Calculated properties

r²SCAN run on (10-12) Ti₃C₂P surface (P6₃/mmc) finished: electron work function = 3.46 eV
r²SCAN run on Ca₃Ru₄Ga₄ (I-43m) finished: crystal density = 6.02 g/cm^3, formation energy with respect to competing phases = 14 meV atom⁻¹, cohesive energy = 4.27 eV/atom, total density of states (TDOS) at EF = 0.31 per eV per atom
HSE06 run on Mg₂CdZnSe₄ (I-42m) finished: calculated energy gap = 2.67 eV
r2SCAN+rVV10 run on Ba₆Zn₂Ga (I4/mmm) finished: E_form = -0.21 eV/atom
r²SCAN run on NiPtO2 (R-3m), pH: 0 finished: potential for electrochemical adsorption of hydrogen at the r2SCAN level = 0.82 V, electrosorption valence γ of adsorbed H at the r2SCAN level = 0.70
r2SCAN+U run on CaFeO(AsO4) (C2/c) finished: average volume per atom = 12.2 A^3/atom
r2SCAN+U run on Sr₃Ca₄Co₄Ge(PO₄)₈ (P1) finished: incompressibility = 78 GPa
r²SCAN run on (112) BaGd₂ZnO₅ surface (Pnma) finished: E_surf = 1.09 J/m^2
rev-vdW-DF2 run on chromium germanium telluride (R-3) finished: magnetic moment per atom = 0.60 μB per atom [measured: net moment = 0.6 μB/atom (roughly, at 2 K, by SQUID magnetometry, on a single crystal)]
r²SCAN run on SrGd2O4 (Pnma) finished: incompressibility = 107 GPa
r2SCAN+rVV10 run on Cu₂Ga₂TeS₃ (C2) finished: crystal density = 5.01 g/cm^3, formation energy with respect to competing phases = 41 meV atom⁻¹, cohesive energy = 3.82 eV/atom
r²SCAN run on Ta₃Co₃C (Fd-3m) finished: largest local moment = 1.72 μB, saturation magnetization = 0.55 T, magnitude of the spin polarisation of the Fermi-level density of states = 0.00 %, energy by which FM order is favored over the best competing order = 24 meV per magnetic atom
r²SCAN run on TiTaN (Cmmm) finished: average volume per atom = 12.8 A^3/atom
DD-r2SCANH run on SrNdCuS₃ (Pnma) (remark: 4f levels left out) finished: calculated energy gap = 2.15 eV [measured: band gap = 1.94 eV (powder, diffuse reflectance)]
G0W0 from r2SCAN (with r2SCAN's spin-orbit coupling added) run on Sb3AsTe6 (P21/m) finished: minimum vertical band gap from one-shot GW with spin-orbit coupling = 0.35 eV, lowest direct bandgap relative to the fundamental bandgap (one-shot GW with spin-orbit interaction) = 0.07 eV
r²SCAN run on Ta₂V₃C₄ (C2/m) finished: elastic shear modulus = 165 GPa, E = 406 GPa